First-principles data

formula  space group  system  measured  method  remark  result
zinc-blende InP  F-43m  +2.4% uniaxial strain along [001], other dimensions held  unstrained InP (zinc blende (B3), F-43m): highest zone-centre phonon = 306.9 cm⁻¹ (confocal micro-Raman)  PBE+D3(BJ)  without LO-TO splitting  highest Γ-point phonon frequency 288 cm⁻¹
ordered Zr₀.₂₅Ti₀.₇₅N  Pm3̄m  -  -  MACE-MPA-0 (machine-learned potential)  -  average volume per atom 10.4 A^3/atom
KScRu2O6  I-42m  -  -  SevenNet-l3i5 (machine-learned potential)  -  softest optical mode frequency at q = 0 (negative if unstable) -199.0 cm⁻¹
Ta₄C₃N  Pm3̄m  -  -  DFT-r2SCAN  doubtful  electronic density of states near the Fermi level (within about 0.2 eV) 0.317 states/eV per atom
Co5Pt2Cu  P3m1  -  -  PET-OMat-S (machine-learned potential)  -  average volume per atom 12.5 A^3/atom
Ruddlesden-Popper barium orthoplumbate  -  at 10 GPa  -  DFT-PBE  -  volumetric strain -9.009 %
TiF2Cl2  Cmmm  -1% biaxial strain in the (010) plane  -  r2SCAN+D3(BJ)  doubtful  electron effective mass m* 1.43 m₀
FePtGe₂  P2₁  (001)-plane biaxial strain: -2.4%  -  DFT-PBE  -  net magnetization 0.00 μ_B/atom